DFT (PBE) run on tetragonal indium (In) in I4/mmm finished: density = 6.934 g/cm³, mean distance to the nearest neighbour = 3.361 Å [experiment: density 7.3 g/cm³ (face-centred tetragonal, 293 K)]
DFT (PBE) run on orthorhombic CrHf4N6Ti in Cmmm finished: density = 11.22 g/cm³, mean distance to the nearest neighbour = 2.168 Å, lattice constant a = 4.462 Å, lattice constant b = 13.35 Å, lattice constant c = 4.463 Å, mean distance from Ti to its 6 nearest neighbours = 2.231 Å
DFT (PBE) run on rhombohedral potassium niobate (KNbO3) in R-3 finished: density = 3.812 g/cm³, mean distance to the nearest neighbour = 2.066 Å, lattice constant a = 5.499 Å, lattice constant c = 17.97 Å, mean distance from K to its 6 nearest neighbours = 2.761 Å [experiment: KNbO3 (Amm2): density 4.64 g/cm³ (298 K)]
DFT (PBE) run on monoclinic CdMg2O6Zn3 in Cm finished: density = 4.813 g/cm³, mean distance to the nearest neighbour = 2.008 Å, lattice constant a = 12.18 Å, lattice constant b = 3.338 Å, lattice constant c = 7.941 Å, β of the conventional cell = 104.5 °
DFT-LDA run on BaTiO3 in Pm-3m finished: density = 6.357 g/cm³, mean distance to the nearest neighbour = 2.130 Å, lattice constant a = 3.935 Å, mean distance from Ba to its 8 nearest neighbours = 2.782 Å [experiment: density 6.02 g/cm³ (cubic), a = 4.012 Å (cubic perovskite, above 200 C)]
DFT (PBE) run on monoclinic CGe4Si6Sn in Cm finished: density = 3.999 g/cm³, mean distance to the nearest neighbour = 2.278 Å, lattice constant a = 16.82 Å, lattice constant b = 3.832 Å, lattice constant c = 7.791 Å, β of the conventional cell = 102.8 °
DFT (PBE) run on In4Sb3P in P-43m finished: density = 5.309 g/cm³, mean distance to the nearest neighbour = 2.719 Å, lattice constant a = 6.444 Å, mean distance from Sb to its 4 nearest neighbours = 2.842 Å
DFT (PBEsol) run on rhombohedral ordered AuZn0.75Cd0.25 in R-3m finished: density = 13.94 g/cm³, mean distance to the nearest neighbour = 2.785 Å, lattice constant a = 5.827 Å, lattice constant c = 13.32 Å, mean distance from Cd to its 12 nearest neighbours = 2.849 Å, mean distance from Zn to its 12 nearest neighbours = 2.849 Å
DFT (PBEsol) run on TiSi3O8 in Immm finished: density = 4.234 g/cm³, mean distance to the nearest neighbour = 1.789 Å, lattice constant a = 5.523 Å, lattice constant b = 6.025 Å, lattice constant c = 6.132 Å, mean distance from Ti to its 6 nearest neighbours = 1.915 Å
DFT (PBE) run on rhombohedral B3Ba3F3MgO9Zn2 in R3 finished: density = 4.513 g/cm³, mean distance to the nearest neighbour = 1.767 Å, lattice constant a = 8.899 Å, lattice constant c = 12.88 Å, mean distance from Zn to its 5 nearest neighbours = 2.065 Å, mean distance from Mg to its 5 nearest neighbours = 2.010 Å
PBE+D3(BJ) run on Hf2ZrPtS8 in P-1 finished: density = 5.986 g/cm³, mean distance to the nearest neighbour = 2.477 Å, lattice constant a = 6.723 Å, lattice constant b = 6.736 Å, lattice constant c = 7.085 Å, mean distance from Pt to its 6 nearest neighbours = 2.445 Å
DFT (PBE) run on Ba2ZnS3 in Pnma finished: density = 4.394 g/cm³, mean distance to the nearest neighbour = 2.644 Å, lattice constant a = 8.932 Å, lattice constant b = 4.298 Å, lattice constant c = 17.18 Å, mean distance from Ba to its 7 nearest neighbours = 3.241 Å [experiment: density 4.5 g/cm³ (orthorhombic, experimental), a = 12.05, b = 4.21, c = 12.65 Å (diffraction, on the paper's own axes)]
DFT (PBEsol) run on hexagonal Ge2Pt6Si in P-6 finished: density = 16.57 g/cm³, mean distance to the nearest neighbour = 2.463 Å, lattice constant a = 6.671 Å, lattice constant c = 3.494 Å, mean distance from Ge to its 9 nearest neighbours = 2.614 Å, mean distance from Si to its 9 nearest neighbours = 2.567 Å
DFT (PBEsol) run on Cr4Mo3WN8 in P-3m1 (remark: doubtful) finished: density = 9.254 g/cm³, mean distance to the nearest neighbour = 2.052 Å, lattice constant a = 5.533 Å, lattice constant c = 5.358 Å, mean distance from Mo to its 6 nearest neighbours = 2.151 Å, mean distance from W to its 6 nearest neighbours = 2.144 Å
r2SCAN meta-GGA run on rhombohedral O3RuTi in R3c finished: density = 6.367 g/cm³, mean distance to the nearest neighbour = 1.962 Å, lattice constant a = 4.880 Å, lattice constant c = 14.94 Å, mean distance from Ti to its 6 nearest neighbours = 2.024 Å
DFT (PBEsol) run on orthorhombic HfNbO8TiZr in Pmmm finished: density = 6.287 g/cm³, mean distance to the nearest neighbour = 2.025 Å, lattice constant a = 3.126 Å, lattice constant b = 6.728 Å, lattice constant c = 6.761 Å, mean distance from Hf to its 6 nearest neighbours = 2.073 Å